DFT results

crystal, space group, system, theory, remark, result, measured
2H delafossite InCuO2, -, "(11-20)-plane biaxial strain: +1.6%, cell clamped out of plane", PET-MAD-S 1.6+D3(BJ) (machine-learned potential), -, strain energy 7.782 meV/atom; mean in-plane stress σ∥ (positive = tensile) 5.494 GPa, -
InP, -, (001)-plane biaxial strain: +2%, hybrid DFT (HSE06), -, calculated Eg^dir 1.087 eV, "unstrained InP (cubic (-43m), F-43m): band gap = 1.35 eV"
ZnCd2NiMg2, "F222, orthorhombic", -, vdW-DF2, -, E_form -0.1 eV/atom, -
Mg3As2, "Pn-3m, cubic", (001)-plane biaxial strain: +2.4%, DFT (PBEsol), -, volume 24 A^3/atom, unstrained Mg3As2 (Pn-3m): volume = 22.70 Å³/atom (diffraction)
TiZrSr2O6, "I4/m, tetragonal", (110)-plane biaxial strain: -1.5%, optB88-vdW, -, calculated Eg^dir 2.726 eV, -
ordered Sn0.5Ge0.25Si0.25, "Pm, monoclinic", -2% uniaxial deformation along [001], DFT (PBEsol), -, calculated bandgap 0.0 eV, -
AuAg3In, R3m, -, DFT (r2SCAN), -, volume 19 A^3/atom, -
CdCs2SeSO6, "R3m, rhombohedral", pressure: 4.5 GPa, DFT (LDA), -, effective mass of electrons 0.66 m_e, -
FeSi-type CoSi, -, (001)-plane biaxial strain: +2.4%, MACE-MPA-0 (machine-learned potential), -, min. optical phonon freq. at Γ (imag. as negative) 148.4 cm^-1, -
double perovskite InAgCs2F6, "Fm-3m, cubic", -, DFT (PBE), -, calculated bandgap 2.1 eV, -
Zr2PbSrO6, "P4/mmm, tetragonal", -, DFT (LDA), doubtful, direction-averaged hole mass mh (harmonic mean) 1.505 m_e, -
VLiOF3, "P21, monoclinic", -, PBE+U, -, volume 12 A^3/atom, -
WVC, "Pmn21, orthorhombic", -, MACE-MPA-0 (machine-learned potential), -, volume 12 A^3/atom, -
FeMgCaH6, "F-43m, cubic", -, DFT (LDA), without LO-TO splitting, highest optical phonon frequency at Γ 1838 cm^-1, -
In6NP2As3, "P3m1, trigonal", -, DFT (PBEsol), -, volume 25 A^3/atom, -
gamma-TeO2, P212121, +0.8% uniaxial strain along [100], DFT (PBE), -, largest Te–ligand distance in the first coordination shell 2.217 Å; ⟨ε⊥⟩ -0.056 %, -
NbSi2, "Fm-3m, cubic", -, MACE-MPA-0 (machine-learned potential), -, E − E(P6422) 909.3 meV/atom, -
Pt2Si, "P-62m, hexagonal", -3% uniaxial deformation along [1-100], DFT (PBEsol), -, calculated bandgap 0.0 eV, -
ordered Hg0.5Zn0.5S, "P3m1, trigonal", -, optB88-vdW, -, elastic modulus C13 56.70 GPa; elastic modulus C33 126.9 GPa; elastic modulus C44 12.15 GPa; Poisson's ratio (Voigt–Reuss–Hill average) 0.401; longitudinal sound velocity vl (polycrystalline) 3.803 km s⁻¹; transverse wave speed cT in a polycrystalline solid 1.546 km s⁻¹, -
Cd2Li4CS2, "P4/mmm, tetragonal", -, DFT (r2SCAN), -, volume 16 A^3/atom, -
Ni, -, -, DFT (LDA), -, net magnetization 0.5 Bohr magnetons per atom, saturation moment per atom = 0.6 μB (bulk value)
InAlGa2N3P, Pm, -1% biaxial strain in the (001) plane, DFT (LDA), -, strain energy 2.440 meV/atom; mean in-plane stress σ∥ (positive = tensile) -2.831 GPa, -
ScGaO3, R32, -, PET-OMAD-S (machine-learned potential), -, volume 11 A^3/atom, -
SnCdO2, "P4mm, tetragonal", same cell size and shape as MgSnO2, r2SCAN+rVV10, -, effective mass of electrons 0.33 m_e, -